DFT results

trigonal Cs₂PtC₂ (P-3m1) by SevenNet-l3i5 (machine-learned potential) => V/N 30 Å^3/atom; vs measured: volume = 28.71 Å³/atom (diffraction)
zinc-blende GaN (F-43m), (110) surface, 11.1 Å film by DFT (PBE) => CBM depth below vacuum 4.0 eV; vs measured: GaN (P63mc): electron affinity = 4.11 eV (n-type)
V2MnFe (P4/mmm), (110) surface, 4.0 Å film by DFT (PBEsol) (remark: doubtful) => work function 4.7 eV
cubic Si₇C (P-43m) by DFT (r2SCAN) => crystal density 2.508 g/cc, average nearest-neighbor distance 2.130 Å, cell parameter a 5.169 Å, mean interatomic distance between carbon and its 4 nearest neighbouring atoms 2.015 Å, mean interatomic distance between silicon and its 4 nearest neighbouring atoms 2.279 Å
cubic SnS₂ (stannic sulfide) (Fd-3m), (001) slab, 13.2 Å film by PW91 => CBM depth below vacuum 5.2 eV; vs measured: SnS2 (2H polytype, hexagonal layered, P-3m1): electron affinity = 4.16 eV (single crystal, (001) face, 300 K, IPES and XPS secondary electron cut-off)
monoclinic W₃MoS₆Se₂ (Cm), nanosheet, 1 layer by HSE06@PBE (remark: doubtful) => VBM depth below vacuum 5.6 eV
rutile iridium(IV) oxide, neutral vacancy on the iridium sublattice, 24-atom cell, Ir-rich by SevenNet-0 (machine-learned potential) => defect formation enthalpy ΔHf 2.7 eV
monoclinic YScAlN₃ (C2/c) by DFT (PBEsol) (remark: doubtful: the cell and its end members may not have kept one structure) => mixing enthalpy with respect to Immm Sc₂AlN₃ and Immm Y₂AlN₃ 32.77 meV/atom